DFT results

formula & symmetry & case & method & calculated band gap E$_g$ [eV] & experiment \\
\hline
stishovite (silica) & P4$_2$/mnm, no. 136 & (001) slab, film thickness 5.4 Å & HSE06@PBE & 6.17 & bulk SiO2 (P42/mnm): optical gap = 8.75 eV (single crystal, 290 K, optical absorption threshold) \\
3R-tungsten disulfide & R3m, no. 160 & atomically thin sheet, layer count 3 & PBE+D3(BJ) & 1.13 & WS2 (R3m): optical gap = 2.02 eV (film, 1 layer, photoluminescence band centre) \\
chromium(III) oxychloride (CrOCl) & Pmmn, no. 59 & atomically thin sheet, layer count 2 & HSEsol & 3.24 & bulk CrOCl (Pmmn): band gap = 2.8 eV (bulk) \\
Sn$_3$GeS$_8$ & I$\bar{4}$2m, no. 121 & - & r2SCAN+D3(BJ)-ATM & 1.35 & - \\
c-silicon & - & (001) slab, H-terminated 6.8 Å slab & PBEsol & 1.56 & bulk Si (cubic, Fd-3m): band gap = 1.12 eV (298 K) \\
lithium thioindate (LiInS$_2$) & R3m, no. 160 & (11$\bar{2}$0) slab, film thickness 7.5 Å & HSE06@PBE & 3.50 & bulk LiInS2 (orthorhombic, Pna21): band gap = 3.57 eV \\
Al$_2$NP & R3m, no. 160 & (11$\bar{2}$0) slab, film thickness 6.9 Å & HSE06 & 2.22 & - \\
SnPbCs$_2$Br$_6$ & P4/mmm, no. 123 & - & HSE06@PBE & 1.54 & - \\
Al$_3$GaO$_6$ & R$\bar{3}$, no. 148 & (11$\bar{2}$0) slab, film thickness 4.8 Å & PBE0@PBE & 5.42 & Al3GaO6 (alloy, R-3c): band gap = 7.88 eV (film, XPS energy-loss onset) \\
GaIn$_4$AlTe$_3$Se$_3$ & - & atomically thin sheet & HSE06@PBE & 2.18 & - \\
corundum-type indium oxide & R$\bar{3}$c, no. 167 & (0001) slab, film thickness 4.8 Å & r2SCAN+D4 & 1.66 & bulk In2O3 (corundum (α), R-3c): optical gap = 3.7 eV \\
matlockite-type SrFCl & P4/nmm & (100) surface, 10.4 Å film & HSE06@PBE & 6.42 & - \\
3R-molybdenum ditelluride & R3m, no. 160 & atomically thin sheet, 1 ML & r2SCAN+rVV10 & 1.17 & MoTe2 (phase not stated): optical gap = 1.1 eV (monolayer, A-exciton energy) \\
aluminum diboride (AlB$_2$) & P6/mmm, no. 191 & (11$\bar{2}$0) slab, film thickness 6.0 Å & PBE & 0.00 & - \\
FeB-type NiY & Pnma, no. 62 & - & PBE & 0.00 & - \\
PtNiAl2 & Pmmm & (110) surface, 8.5 Å film & PBE & 0.00 & - \\
Hg2SeS & P-4m2 & - & r2SCAN & 0.00 & - \\
antimony pentoxide (Sb$_2$O$_5$) & Cmcm, no. 63 & - & HSE06@PBE & 1.89 & Sb2O5 (phase not stated): band gap = 3.0 eV (anodic passive film on the metal) \\
Sc3Al2N5 & Immm & - & r2SCAN & 0.99 & - \\
Si$_2$GeSn & R3m, no. 160 & (11$\bar{2}$0) slab, H-terminated 8.1 Å slab & PBEsol & 1.03 & - \\
SiHfO$_4$ & P4/nbm, no. 125 & - & r2SCAN & 4.59 & SiHfO4 (amorphous): band gap = 6.0 eV \\
Pt$_2$GeSi & Pmma, no. 51 & (100) slab, film thickness 7.4 Å & PBEsol & 0.00 & - \\
AgPS$_3$ & C2/m, no. 12 & (010) slab, film thickness 6.7 Å & PBEsol & 1.82 & - \\
NiCo$_2$Ti$_2$Si$_4$ & P3m1, no. 156 & - & PBE & 0.00 & - \\
vacancy-ordered double perovskite rubidium hexachloropalladate & - & - & HSE06@PBE & 2.48 & - \\
zinc-blende tin carbide & - & (110) slab, H-terminated 3.6 Å slab & r2SCAN & 3.32 & - \\
AlSc$_2$N$_3$ & P$\bar{3}$m1, no. 164 & (10$\bar{1}$0) slab, film thickness 5.4 Å & PW91 & 1.86 & - \\
yttrium pyrogermanate (Y$_2$Ge$_2$O$_7$) & C2/m, no. 12 & - & PBEsol & 4.03 & - \\
NbTaGa$_2$O$_8$ & I$\bar{4}$2d, no. 122 & - & HSE06@PBE & 4.07 & - \\
β-PbO & Pbcm & - & HSEsol & 2.88 & band gap = 2.7 eV (at an unstated temperature) \\
hexagonal germanium dioxide & - & (0001) slab, film thickness 9.5 Å & HSE06@PBE & 5.41 & bulk GeO2 (hexagonal, quartz type, P3121): band gap = 6.6 eV \\
LaSi$_2$TaO$_8$ & I$\bar{4}$m2, no. 119 & (100) slab, film thickness 10.3 Å & HSE06 & 4.59 & - \\